Simulation summary

Task: estimate the DFT-LDA result for NaLaO2 in R-3m.
Answer: volume per atom 15.3 Å³/atom

Q: What does DFT (PBEsol) give for Hf3Nb2O10 in I4/mmm (-1.2% biaxial strain in the (001) plane)?
A: The strain energy is 6.469 meV/atom and the average in-plane stress (tensile positive) is -7.794 GPa.

In experiments on PtFe (P4/mmm), the volume is 13.80 Å³/atom (diffraction).
Task: estimate the SCAN result for fct PtFe.
Answer: volume per atom 13.5 Å³/atom

Q: What does hybrid DFT (HSE06) give for a 2D sheet of GaInS₂?
A: The calculated smallest direct gap is 2.824 eV.

When ZrCo6Ge6 (P6/mmm) is measured, the volume is 13.32 Å³/atom (diffraction).
Q: What does DFT-LDA give for ZrCo6Ge6 in P6/mmm?
A: The volume per atom is 12.4 Å³/atom.

In experiments on SnS (Pnma), the volume is 24.31 Å³/atom (diffraction).
Q: What does r²SCAN+rVV10 give for α-SnS in Pnma, No. 62?
A: The volume per atom is 24.7 Å³/atom.

Q: What does DFT (PBEsol) give for TiO₂ in P3₁21, No. 152 (+1.6% [11̄00] uniaxial strain, lateral dimensions fixed)?
A: The mean nearest-neighbour (NN) spacing is 1.814 angstrom, the minimum first-shell coordination distance d_min of O is 1.812 angstrom and the largest O–ligand distance in the first coordination shell is 1.816 angstrom.

Q: What does PET-OMat-S (machine-learned potential) give for Ga₂NP in Amm2, No. 38 (remark: doubtful: it includes the strain energy of another functional's geometry)?
A: The E_f is 0.06 eV atom⁻¹.

Q: What does DFT (PBEsol) give for SnZrCa₂O₆ in Pmm2, No. 25?
A: The volume per atom is 13.7 Å³/atom.

Task: estimate the r²SCAN+D3(BJ) result for chalcopyrite MgSiAs₂ in I4̄2d, No. 122.
Answer: volume per atom 23.0 Å³/atom

Q: What does rev-vdW-DF2 give for Mn₂SeTe in P4mm, No. 99?
A: The volume per atom is 20.1 Å³/atom.

Q: What does GFN1-xTB (tight binding) give for GaAlAsP in Pmm2, No. 25 (-2.4% (010) biaxial strain)?
A: The volume per atom is 21.5 Å³/atom.

Q: What does DFT (PBEsol) give for Sr2ZrTiO6 in Fm-3m?
A: The E_f is -3.31 eV atom⁻¹.

Q: What does MS2 give for Pb5Ge2Si5 in Pmm2 (remark: doubtful: it includes the strain energy of another functional's geometry)?
A: The E_f is 0.43 eV atom⁻¹.

Task: estimate the PET-OMat-S (machine-learned potential) result for YNbC2 in R-3m (remark: without LO-TO splitting).
Answer: highest Γ-point phonon frequency 646 cm-1

Task: estimate the PBE0 result for CuSbOSe in R3m.
Answer: calculated smallest direct gap 2.558 eV